First-principles data

InNi$_8$Ca$_3$ in R3m, Mn on the Ni site (Mn$_{\mathrm{Ni}}$) (site 3 of 4), with 4.17% manganese
functional: r2SCAN
density of states within about 0.4 eV of the Fermi level: 0.737 states/eV per atom
spin polarisation near the Fermi level: -16.51 %
net spin moment of the cell: 6.378 μB
largest spin moment on one atom: 3.601 μB

SrS$_3$ in P-42$_1$m, (100) slab, 6.7 Å thick
functional: HSE06
calculated band gap: 2.55 eV

MgIn3Ga2O8 in Imm2
functional: SevenNet-0 (machine-learned potential)
volume: 12.8 Å³ per atom

ZnCu$_2$GeTe$_4$ in I-42m, Nb on the Cu site (Nb$_{\mathrm{Cu}}$), 1/8 substitution
functional: SevenNet-0+D3(BJ) (machine-learned potential)
substitution energy: 1.03 eV

Co$_5$FeTi$_7$ in Cm
functional: EAM (force field)
remark: doubtful: it relaxed to a cell whose proportions differ from the given one's by over 8%
bulk modulus: 141 GPa

Y2Pd5SiGe in P4mm
functional: r2SCAN+SOC
density of states within about 0.4 eV of the Fermi level: 0.341 states/eV per atom
energy of mixing from Y2Pd5Si2 and Y2Pd5Ge2 in the P4/mmm structure: -1.645 meV/atom

CaTiIr2Ge in I-4m2, (100) surface, 8.1 Å film
functional: PBEsol
work function: 3.79 eV

CaLa2Ir, (11-20) film, about 8 Å thick (on the ordered crystal's own axes), with Sr for the outermost Ca
functional: HISS
calculated band gap: 0.00 eV

Ni$_6$BSi$_2$ in P31m, neutral Si vacancy (V$_{\mathrm{Si}}$), 27-atom simulation cell, with respect to the elemental phases
functional: PET-OMat-S (machine-learned potential)
formation energy: 2.73 eV

SnCr$_4$Se$_8$ in F-43m, neutral antisite Sn on the Se sublattice (Sn$_{\mathrm{Se}}$) (3-fold site), periodic cell with 26 atoms
functional: TM
density of states within about 0.4 eV of the Fermi level: 0.306 states/eV per atom
spin polarisation near the Fermi level: -11.34 %
net spin moment of the cell: 22.18 μB
largest spin moment on one atom: 2.950 μB

CuUBa$_2$O$_6$ in I4/m, (100) slab, 5.7 Å thick
functional: r2SCAN
electron affinity: 3.44 eV

Te in P212121, (010) surface, 8.5 Å film
functional: HSE06
calculated band gap: 0.73 eV
measured: bulk Te (P3121): band gap = 0.33 eV

Sr$_2$SbBr in I4$_1$/amd
functional: LDA
remark: doubtful
mean electron effective mass: 0.24 electron masses

T′-phase CuLa$_2$O$_4$, Nb on the La site (Nb$_{\mathrm{La}}$), 1/10 substitution
functional: PBEsol
density of states within about 0.4 eV of the Fermi level: 0.090 states/eV per atom

Ba3Be3As2PH3 in R3
functional: r2SCAN
remark: doubtful: two programs disagree under PBEsol
hole mass (harmonic mean over directions): 1.218 m_e

Al$_5$NiRh$_2$Ru$_2$ in P4mm, (110) slab, 8.4 Å thick
functional: PET-OMat-S (machine-learned potential)
surface energy: 1.94 J/m²